Simulation summary

Calculations on hexagonal WAsBr in P-6m2, hexagonal (at 3 GPa) with LAK yield a density of states within about 0.2 eV of the Fermi level of 0.641 states/eV per atom.
With MACE-MPA-0 (machine-learned potential), we obtain for Li2TaNbO6 in P4/m (remark: without LO-TO splitting) a top optical phonon of 873 cm⁻¹.
With BLYP+U, we obtain for orthorhombic MgMnF4 in Cmmm, orthorhombic a largest spin moment on one atom of 4.692 μB.
Calculations on cubic TiPt in Pm-3m, cubic (on the lattice of HfPt) with PW91 yield a density of states within about 0.2 eV of the Fermi level of 1.687 states/eV per atom, a mean Fermi velocity of 3.312 10⁵ m/s and a largest spin moment on one atom of 0.000 μB.
Calculations on MnBr2 in R-3m with rev-vdW-DF2 (remark: not the ground state) yield a density of 4.484 g/cm³, a mean distance to the nearest neighbour of 2.683 Å, a lattice constant a of 3.833 Å, a lattice constant c of 18.75 Å and a mean distance from the Mn site to its 6 nearest neighbours of 2.683 Å. Measurements on it find a = 3.872, c = 18.85 Å (CdCl2 type). Measurements on MnBr2 (P-3m1) find a density of 4.4 g/cm³.
With DFT (r2SCAN), we obtain for an atomically thin sheet of TaSnSe4 a work function of 5.66 eV.
With DFT (r2SCAN), we obtain for trigonal FeCoPt in P3m1, trigonal a net moment of 1.71 μB per atom.
With PET-OMAD-S (machine-learned potential), we obtain for monoclinic ordered Zn0.5Cd0.5O in Cm, monoclinic (-1% biaxial strain in the (010) plane) a volume of 13.7 Å³ per atom.
Calculations on tetragonal ordered ZnS0.5Se0.5 in P-4m2, tetragonal (+1.5% biaxial strain in the (001) plane, other dimensions held) with DFT-PBE yield a mean electron mass of 0.12 electron masses.
With DFT (r2SCAN), we obtain for orthorhombic Ca4PSbO in Amm2, orthorhombic (Amm2 order with 67% unlike pairs) (remark: doubtful: it includes the strain energy of another functional's geometry) an energy of formation of -1.86 eV per atom.
Calculations on trigonal W2MoN3 in P3m1, trigonal (-1% biaxial strain in the (0001) plane) with AM05 yield a calculated band gap of 0.00 eV.
Calculations on ilmenite-type LiTaO3 in R-3 with PBE0@PBE yield a calculated band gap of 6.93 eV. As measured, LiTaO3 (R3c) has a band gap of 4.7 eV.
With DFT-PBEsol, we obtain for LiCuO2 in P3m1 (+3.6% shear strain between [11-20] and [0001]) (remark: doubtful: the cell may not be fully relaxed) an energy relative to the unstrained cell of 0.017 meV/atom and a shear stress of -0.036 GPa.
With r2SCAN+D3(BJ), we obtain for orthorhombic CuBiSCl2 in Cmcm, orthorhombic a mean electron mass of 0.46 electron masses.
With GW (G0W0@PBE), we obtain for rhombohedral gallium phosphide in R-3m, rhombohedral a calculated band gap of 1.30 eV. In the lab, GaP (zincblende, F-43m) shows a band gap of 2.27 eV (300 K).
With DFT-PBE, we obtain for tetragonal SnWO5 in I4mm, tetragonal a volume of 19.1 Å³ per atom.
Calculations on hexagonal MoC2 in P6_222, hexagonal with DFT-PBE yield a density of states within about 0.2 eV of the Fermi level of 0.354 states/eV per atom.
Calculations on tetragonal YBaCuFeO5 in P4mm, tetragonal (+3% uniaxial strain along [001], other dimensions held) with DFT (LDA) yield a spin polarisation near the Fermi level of -23.35 %, a largest spin moment on one atom of 3.253 μB, an energy relative to the unstrained cell of 3.392 meV/atom and a uniaxial stress, positive in tension of 3.378 GPa.
With DFT-PBEsol, we obtain for TaCo2Sn in Fm-3m a volume of 14.0 Å³ per atom.
With PET-OMat-S (machine-learned potential), we obtain for tetragonal HfRuTi2O8 in P422, tetragonal a volume of 10.1 Å³ per atom.
Calculations on rhombohedral CuSbF4 in R-3m, rhombohedral with PBEsol+U yield a mean electron mass of 1.22 electron masses.
Calculations on rhombohedral lithium hexafluoroarsenate in R-3, rhombohedral (-1.6% biaxial strain in the (0001) plane) with PET-MAD-S 1.6 (machine-learned potential) yield a volume of 11.2 Å³ per atom.
Calculations on rhombohedral ordered In0.5GaAl0.5O3 in R3, rhombohedral (+1% biaxial strain in the (0001) plane) with DFT-PBE yield a strain normal to the (0001) plane of -0.683 %.
Calculations on rhombohedral SbFeO3 in R3c, rhombohedral with hybrid DFT (HSE06) yield a calculated band gap of 3.07 eV.
Calculations on monoclinic ordered RuGe0.5Si0.5 in P2_1, monoclinic (+1.5% uniaxial strain along [100]) with GW (G0W0@PBEsol) (remark: doubtful: the step to a band edge, which was taken from another method's bands, may not hold here) yield a calculated band gap of 0.18 eV. In the lab, unstrained RuGe0.5Si0.5 (alloy, P213) shows a band gap of 0.2 eV (electrical transport).
Calculations on PtNi3Si8 in Cmmm with rev-vdW-DF2 (remark: doubtful: it includes the strain energy of another functional's geometry) yield an energy of formation of -0.33 eV per atom.
Calculations on trigonal ordered Ga0.5Al0.5N in P3m1, trigonal (+2% uniaxial strain along [11-20], other dimensions held) with DFT-PBEsol yield a mean distance to the nearest neighbour of 1.918 Å, a shortest distance from Ga to its first shell of neighbours of 1.943 Å and a longest distance from Ga to its first shell of neighbours of 1.969 Å.
Calculations on Ni3Sn2Sb2 in C2/m (+0.75% shear strain between [010] and [100]) with SevenNet-0 (machine-learned potential) yield an energy relative to the unstrained cell of 0.058 meV/atom and a shear stress of 0.128 GPa.
With DFT (r2SCAN), we obtain for an atomically thin sheet of SnSSe an electron affinity of 5.67 eV.
Calculations on trigonal AlB2N2P in P3m1, trigonal with MACE-MPA-0 (machine-learned potential) (remark: without LO-TO splitting) yield a top optical phonon of 929 cm⁻¹.
With CHGNet 0.3.0 (machine-learned potential), we obtain for rhombohedral Li2NbBiSe6 in R-3, rhombohedral (at 1.5 GPa) a volume of 24.4 Å³ per atom.
Calculations on hexagonal magnesium telluride in P6_422, hexagonal with PET-OMat-S+D3(BJ) (machine-learned potential) yield an energy relative to the wurtzite structure of 40.98 meV/atom.